DFT results

Task: estimate the r²SCAN result for BaCu2Te2 (No. 139).
Answer: volume 26 Å³/atom

Q: What does isotropic Eliashberg theory in PBEsol give for Al2CuTi (No. 123)?
A: The superconducting temperature by isotropic Eliashberg theory is 0.0 K.

Q: What does r²SCAN+rVV10 give for Ca2MgP2 (Cmc21)?
A: The density is 2.37 g/cm³, the energy above competing phases is -12 meV/atom and the cohesive energy is 3.92 eV/atom.

Task: estimate the r²SCAN result for Na6Te5 (No. 44).
Answer: volume 32 Å³/atom

Task: estimate the PBEsol result for Sb3SiZr2 (No. 115).
Answer: phonon-limited resistivity at 300 K along the best direction 19.59 μΩ cm, ratio of the highest to the lowest resistivity by direction 4.99, phonon-limited resistivity at 77 K by Ziman's formula 4.06 μΩ cm, rise of the phonon-limited resistivity with temperature at 300 K 0.37 % per K, Drude lifetime of the electrons at 300 K 16.3 fs and plasma energy in PBEsol 3.35 eV

Q: What does PBEsol give for AuGaMg (No. 189)?
A: The density is 9.22 g/cm³ and the states at Fermi level is 0.28 per eV per atom.

Q: What does r²SCAN+rVV10 give for GeI4Sr (No. 11)?
A: The energy of formation is -1.1 eV/atom.

Q: What does PBEsol give for CdGaLa (No. 186)?
A: The density is 7.26 g/cm³ and the states at Fermi level is 0.11 per eV per atom.

Q: What does r²SCAN+rVV10 give for AsHgS3 (No. 2)?
A: The net moment is 0.0 μB/atom.

Task: estimate the r²SCAN+rVV10 result for CaCuSb (P63/mmc).
Answer: density 5.43 g/cm³, energy above competing phases -58 meV/atom, cohesive energy 3.83 eV/atom and states at Fermi level 0.03 per eV per atom

Q: What does r²SCAN give for NiS4Ti2 (No. 12)?
A: The energy of formation is -1.3 eV/atom.

Q: What does r²SCAN+rVV10 give for potassium tetrabromozincate (No. 4)?
A: The density is 3.43 g/cm³, the energy above competing phases is -18 meV/atom and the cohesive energy is 2.95 eV/atom.

Q: What does r²SCAN give for O3SbSr (No. 14)?
A: The energy of formation is -2.2 eV/atom.

Q: What does r²SCAN give for AuZn2 (No. 63)?
A: The lowest plasma frequency of any direction is 7.91 eV, the highest plasma frequency of any direction is 8.65 eV, the root-mean-square Fermi velocity is 12.94 10⁵ m/s, the resistivity times mean free path is 9.4 10⁻¹⁶ Ω m², the resistivity times mean free path, along the best axis is 8.8 10⁻¹⁶ Ω m² and the resistivity times mean free path, along the worst axis is 10.3 10⁻¹⁶ Ω m².

Task: estimate the r²SCAN result for CuScSe2 (No. 12).
Answer: volume 21 Å³/atom

When Rh2O3 (R-3c) is measured, the density is 8.2 g/cm³ (hexagonal, 298 K). When Rh2O3 (III, Pbca) is measured, the band gap is 1.2 eV.
Q: What does HSE06 give for alpha-rhodium(III) oxide?
A: The calculated least direct gap is 2.73 eV and the density is 8.10 g/cm³.

Task: estimate the PBEsol result for Au2Ga2Te (No. 139).
Answer: density 11.02 g/cm³ and states at Fermi level 0.39 per eV per atom

Task: estimate the r²SCAN+rVV10 result for PtSeSn (No. 29).
Answer: volume 21 Å³/atom

Task: estimate the HSE06 result for Cl6HfHg2 (No. 149).
Answer: calculated least direct gap 3.09 eV

Task: estimate the r²SCAN+rVV10 result for I6Li2Se (No. 12).
Answer: density 4.35 g/cm³, energy above competing phases 94 meV/atom and cohesive energy 2.13 eV/atom

Experiment gives Pb3V2O8 (P21/c) a formation enthalpy of -2374 kJ/mol (298 K).
Task: estimate the r²SCAN+rVV10 result for lead orthovanadate (No. 14).
Answer: energy of formation -2.1 eV/atom

Q: What does r²SCAN+rVV10 give for F4O12Te7 (No. 1)?
A: The static permittivity is 11.

Task: estimate the r²SCAN result for Cs2MoO5Rb2 (No. 5).
Answer: density 4.58 g/cm³, energy above competing phases 24 meV/atom and cohesive energy 4.23 eV/atom

Q: What does HSE06 give for La2PbS4 (No. 122)?
A: The energy of formation is -1.9 eV/atom.

Q: What does r²SCAN+rVV10 give for AgAuBr6Cs2 (No. 139)?
A: The density is 5.31 g/cm³, the energy above competing phases is -11 meV/atom and the cohesive energy is 2.82 eV/atom.

Experiment gives ZnInGaO4 (R-3m) a band gap of 3.27 eV (powder, optical gap).
Task: estimate the r²SCAN result for indium gallium zinc oxide (No. 160).
Answer: calculated band gap 1.8 eV

Task: estimate the r²SCAN result for half-Heusler LiMgSb (remark: without LO-TO splitting).
Answer: top optical phonon 274 cm-1

Q: What does r²SCAN give for Ba3NSn (No. 194)?
A: The density is 5.23 g/cm³, the energy above competing phases is 11 meV/atom, the cohesive energy is 3.57 eV/atom and the states at Fermi level is 0.63 per eV per atom.

Q: What does r²SCAN+rVV10 give for BrIZn (No. 24)?
A: The volume is 33 Å³/atom.

Measurements on BKO6Si2 (P212121) find a volume of 12.23 Å³/atom (diffraction).
Q: What does r²SCAN+rVV10 give for BKO6Si2 (No. 88)?
A: The volume is 12 Å³/atom.

Q: What does optB86b-vdW give for BaY2S2F4 (I4mm)?
A: The net moment is 0.0 μB/atom.

Task: estimate the r²SCAN+rVV10 result for K2NaLuCl6 (Fm-3m).
Answer: calculated band gap 5.6 eV